AlInSrTe₄ (P4/nbm, tetragonal) by r2SCAN+rVV10 shifted to the HSE06 gap → ordinary-ray index of refraction at a wavelength of 589 nm 3.12, index of refraction for c-polarized light (589 nm) 3.52
B₁₀H₁₀Li₂ (P6₄22, hexagonal) by r2SCAN shifted to the HSE06 gap → ordinary-ray index of refraction at a wavelength of 589 nm 1.83, index of refraction for c-polarized light (589 nm) 1.80
B₂O₄Sr (P2₁/c, monoclinic) by r2SCAN shifted to the HSE06 gap → refractive index along c* at a wavelength of 589 nm 1.68, real part of the refractive index for E ∥ b at 589 nm 1.69, refractive index along the a axis at 589 nm 1.70; vs measured: B2O4Sr (Pbcn): refractive index = 1.65 (powder, at 589 nm, middle principal value, grain immersion)
NaMgNpBr6 (P-31c) by r2SCAN+rVV10 shifted to the HSE06 gap → ordinary-ray index of refraction at a wavelength of 589 nm 1.83, index of refraction for c-polarized light (589 nm) 1.78
GePdTe₃ (C2/m, monoclinic) by r2SCAN+rVV10 shifted to the HSE06 gap → RI at 589 nm (vibration direction 7° from a) 3.22, RI at 589 nm (close to the ab-plane normal) 4.50, real part of the refractive index for E ∥ b at 589 nm 5.18
F₂Fe₂O₁₂P₃Sr₂ (P1̄, triclinic) by r2SCAN+U shifted to the HSE06 gap → RI at 589 nm (vibration direction 41° from a) 1.13, refractive index n at 37° from [010] (λ = 589 nm) 1.36, principal refractive index at 589 nm (axis inclined 14° to c) 1.77
SrAgScSe2S (Cmcm) by r2SCAN shifted to the HSE06 gap → refractive index along the a axis at 589 nm 3.01, real part of the refractive index for E ∥ b at 589 nm 2.84, index of refraction for c-polarized light (589 nm) 2.88
Ba₂O₄Ti (I4/mmm, tetragonal) by r2SCAN shifted to the HSE06 gap → ordinary-ray index of refraction at a wavelength of 589 nm 2.16, index of refraction for c-polarized light (589 nm) 2.21; vs measured: Ba2O4Ti (P21/c): refractive index = 1.891 (at 589 nm, least principal value), refractive index = 1.954 (at 589 nm, greatest principal value)
Cr₃O₈Tl (P3̄, trigonal) by r2SCAN+U shifted to the HSE06 gap → ordinary-ray index of refraction at a wavelength of 589 nm 2.38, index of refraction for c-polarized light (589 nm) 2.32
C₁₀H₇Br₂NO₂ (P1̄, triclinic) by r2SCAN+rVV10 shifted to the HSE06 gap → refractive index n at 26° from [010] (λ = 589 nm) 1.56, RI at 589 nm (vibration direction 9° from a) 2.00, principal refractive index at 589 nm (axis inclined 23° to c) 2.13
Ba2CeFe2O6 (R-3m) by r2SCAN+U shifted to the HSE06 gap → ordinary-ray index of refraction at a wavelength of 589 nm 2.13, index of refraction for c-polarized light (589 nm) 2.30
C₂LaLiN₄ (P2₁/m, monoclinic) by r2SCAN shifted to the HSE06 gap → real part of the refractive index for E ∥ b at 589 nm 1.83, RI at 589 nm (vibration direction 30° from a) 2.10, principal refractive index at 589 nm (axis inclined 41° to c) 2.33
Ca₂P₂Se₆ (R3̄, rhombohedral) by r2SCAN+rVV10 shifted to the HSE06 gap → ordinary-ray index of refraction at a wavelength of 589 nm 2.66, index of refraction for c-polarized light (589 nm) 2.37
Cs₂HgTe₂ (I4/mmm, tetragonal) by r2SCAN+rVV10 shifted to the HSE06 gap → ordinary-ray index of refraction at a wavelength of 589 nm 1.88, index of refraction for c-polarized light (589 nm) 2.62
AsBiCaCdSr (Cmc2₁, orthorhombic) by r2SCAN+rVV10 shifted to the HSE06 gap → refractive index along the a axis at 589 nm 3.81, real part of the refractive index for E ∥ b at 589 nm 4.33, index of refraction for c-polarized light (589 nm) 3.86
Mn₂O₇P₂ (P2₁/c, monoclinic) by r2SCAN+U shifted to the HSE06 gap → RI at 589 nm (vibration direction 17° from a) 1.69, real part of the refractive index for E ∥ b at 589 nm 1.71, principal refractive index at 589 nm (axis inclined 24° to c) 1.71; vs measured: Mn2O7P2 (C2/m): refractive index = 1.695 (at 589 nm)
C₁₂H₁₇NO₇ (C2, monoclinic) by r2SCAN+rVV10 shifted to the HSE06 gap → real part of the refractive index for E ∥ b at 589 nm 1.53, principal refractive index at 589 nm (axis inclined 17° to c) 1.57, RI at 589 nm (vibration direction 48° from a) 1.59
HLi₂SbSr (Cmcm, orthorhombic) by r2SCAN shifted to the HSE06 gap → refractive index along the a axis at 589 nm 3.14, real part of the refractive index for E ∥ b at 589 nm 3.02, index of refraction for c-polarized light (589 nm) 3.34
AsGaSSi (P3m1, trigonal) by r2SCAN+rVV10 shifted to the HSE06 gap → ordinary-ray index of refraction at a wavelength of 589 nm 3.12, index of refraction for c-polarized light (589 nm) 3.00
MnSe5 (P2/m) by r2SCAN+rVV10 shifted to the HSE06 gap → RI at 589 nm (vibration direction 18° from a) 4.92, real part of the refractive index for E ∥ b at 589 nm 5.30, principal refractive index at 589 nm (axis inclined 17° to c) 4.86
RbPaV2O8 (P-3m1) by r2SCAN shifted to the HSE06 gap → ordinary-ray index of refraction at a wavelength of 589 nm 1.89, index of refraction for c-polarized light (589 nm) 1.96
ORb₆Se₂ (P3̄m1, trigonal) by r2SCAN+rVV10 shifted to the HSE06 gap → ordinary-ray index of refraction at a wavelength of 589 nm 1.97, index of refraction for c-polarized light (589 nm) 2.00
AsCa₂Cl₃Sr (P4/mmm, tetragonal) by r2SCAN+rVV10 shifted to the HSE06 gap → ordinary-ray index of refraction at a wavelength of 589 nm 2.21, index of refraction for c-polarized light (589 nm) 2.13
I₄Mn₃O₄Sb₂ (Cmce, orthorhombic) by r2SCAN+U+rVV10 shifted to the HSE06 gap → refractive index along the a axis at 589 nm 2.35, real part of the refractive index for E ∥ b at 589 nm 2.18, index of refraction for c-polarized light (589 nm) 2.18